First-principles data

## Ruddlesden-Popper Ba2ZrO4 in I4/mmm
GGA-PBEsol results
mean atomic volume: 16.8 A^3/atom
experiment: volume 17.16 Å³/atom (diffraction)

## ReMoTe$_4$, 2D sheet
r²SCAN results
vacuum work function: 4.52 eV

## SnMn$_3$Ni$_4$O$_{12}$ in Im$\bar{3}$, No. 204
PBE+U results
ΔH$_f$: -1.39 eV/atom

## AlBN$_2$ in Cm, No. 8
GGA-PBE results
minimum first-shell distance around Al: 1.868 angstrom
longest Al–neighbour distance in the first coordination sphere: 2.138 angstrom

## YCl$_3$ in P6$_3$/m, No. 176, -2.4% [0001] uniaxial strain
r²SCAN results
average transverse strain: 1.958 %

## SiO2 in P6222, -2% biaxial strain in the (0001) plane
PET-OMAD-S (machine-learned potential) results
energy difference ΔE with respect to the unstrained lattice: 4.667 meV per atom
mean in-plane stress σ$_∥$ (positive = tensile): -2.684 GPa

## WSSe, 2D sheet
GGA-PBEsol results
ΔH$_f$: -0.75 eV/atom

## SnGe9Si2 in P3m1, +2.4% biaxial strain in the (0001) plane
GGA-PBEsol results
(0001) out-of-plane strain: -0.744 %

## Co$_3$FeB$_4$ in Pm, No. 6
GGA-PBEsol results
volumetric mass density: 7.538 g cm⁻³
⟨d$_{NN}$⟩: 1.957 angstrom
lattice constant a: 3.861 angstrom
b-axis lattice constant: 3.035 angstrom
length of lattice vector c: 5.509 angstrom
β angle of the conventional unit cell: 109.7 deg

## Ga2AlAs3 in P3m1
PBE0@PBE results
computed E$_{gap}$: 2.20 eV

## Ca2WMoO8 in C2, +1% biaxial strain in the (010) plane
GGA-PBE results
longest O–neighbour distance in the first coordination sphere: 1.938 angstrom
(010) out-of-plane strain: -1.476 %

## NiFeP$_2$Br$_2$ in Pm, No. 6, at 9 GPa
PET-MAD-S 1.6 (machine-learned potential) results
mean atomic volume: 15.6 A^3/atom

## NaH in Fm-3m, -2.25% biaxial strain in the (001) plane
PBE+D4 results
energy difference ΔE with respect to the unstrained lattice: 2.656 meV per atom
mean in-plane stress σ$_∥$ (positive = tensile): -1.361 GPa

## B2 TiRh in Pm-3m
GGA-PBEsol results
average DOS within approximately ±0.2 eV of the Fermi level: 1.423 states/eV per atom
average v$_F$: 3.543 10⁵ m/s

## CoFe in P-6m2, +6.75% shear strain between [0001] and [11-20]
GGA-PBEsol results
remark: not the ground state
net spin moment: 2.05 μB/atom
experiment: unstrained CoFe (CuZn type, Pm-3m): saturation moment per atom 2.35 μB (0 K, ordered state)

## InAg in P4/mmm, No. 123, (001) plane strained biaxially by +3.6%
GGA-PBE results
average DOS within approximately ±0.2 eV of the Fermi level: 0.374 states/eV per atom
mean in-plane stress σ$_∥$ (positive = tensile): 1.915 GPa

## Ni$_3$PdFe$_3$Mn in P4mm, No. 99, +1% [110] uniaxial strain
GGA-PBE results
lattice constant a: 2.628 angstrom
length of lattice vector c: 14.21 angstrom
volumetric mass density: 8.545 g cm⁻³
⟨d$_{NN}$⟩: 2.527 angstrom
minimum first-shell distance around Pd: 2.628 angstrom
longest Pd–neighbour distance in the first coordination sphere: 2.745 angstrom

## CoB in Pnma, No. 62, -2.4% [100] uniaxial strain
LDA results
mean atomic volume: 7.3 A^3/atom
experiment: unstrained CoB (Pnma): volume 7.86 Å³/atom (diffraction)

## ordered In$_{0.4}$Ga$_{0.4}$Al$_{0.2}$N in Imm2, No. 44, (001) plane strained biaxially by -1%
LDA results
harmonic mean of the directional hole effective masses: 0.280 m₀

## rock-salt ScSb in Fm-3m, +2% uniaxial strain along [001]
LAK results
average DOS within approximately ±0.2 eV of the Fermi level: 0.144 states/eV per atom
energy difference ΔE with respect to the unstrained lattice: 4.030 meV per atom
axial stress under uniaxial loading (tensile positive): 2.571 GPa

## Ti$_2$CSn MAX phase in P6$_3$/mmc, No. 194, (0001) plane strained biaxially by +0.8%
PET-MAD-S 1.6 (machine-learned potential) results
mean atomic volume: 15.2 A^3/atom

## Mg3Zn4O7 in R3m, R3m order with 29% unlike pairs
GGA-PBEsol results
electron effective mass m*: 0.20 m₀

## HfZrN2 in P-6m2, -1.6% uniaxial strain along [1-100]
PET-OMat-S (machine-learned potential) results
energy difference ΔE with respect to the unstrained lattice: 3.904 meV per atom
axial stress under uniaxial loading (tensile positive): -6.482 GPa

## ZnSO4 in Pnma
LDA results
computed smallest direct gap: 3.640 eV

## In$_2$AuNi in P2/m, No. 10, (100) plane strained biaxially by +1.5%
GGA-PBEsol results
lattice constant a: 5.488 angstrom
b-axis lattice constant: 4.546 angstrom
length of lattice vector c: 9.442 angstrom
volumetric mass density: 10.26 g cm⁻³
⟨d$_{NN}$⟩: 2.674 angstrom
minimum first-shell distance around In: 2.640 angstrom

## orthorhombic SnAg$_8$Se$_6$, shear strain of +5.4% between the [010] and [001] directions
GGA-PBE results
energy difference ΔE with respect to the unstrained lattice: 1.889 meV per atom
shear stress: 0.509 GPa

## Al$_2$GaB$_3$N$_6$ in P3m1, No. 156
WC results
mean atomic volume: 8.4 A^3/atom

## BiCuF$_4$ in Cmmm, No. 65, at 8 GPa
GGA-PBEsol results
remark: doubtful
average DOS within approximately ±0.2 eV of the Fermi level: 0.363 states/eV per atom

## ordered Ga$_{0.875}$Al$_{0.125}$P in P$\bar{4}$m2, No. 115, in the unit cell of Ga$_7$AlAs$_8$
PET-OMat-S (machine-learned potential) results
lowest optical phonon frequency at Γ (imaginary shown as negative): 50.11 1/cm

## ordered Ga$_{0.8}$Al$_{0.2}$P in Imm2, No. 44, (001) plane strained biaxially by -2.4%
GGA-PBE results
longest Al–neighbour distance in the first coordination sphere: 2.360 angstrom
(001) out-of-plane strain: 2.050 %

## NbSi4C5 in I-4m2, -0.5% uniaxial strain along [001]
SevenNet-0 (machine-learned potential) results
energy difference ΔE with respect to the unstrained lattice: 0.146 meV per atom
axial stress under uniaxial loading (tensile positive): -0.840 GPa

## Co$_6$WAl in P4/mmm, No. 123
GGA-PBEsol results
average DOS within approximately ±0.2 eV of the Fermi level: 1.141 states/eV per atom
spin polarization near E$_F$: -22.57 %
largest on-site spin moment: 0.463 Bohr magnetons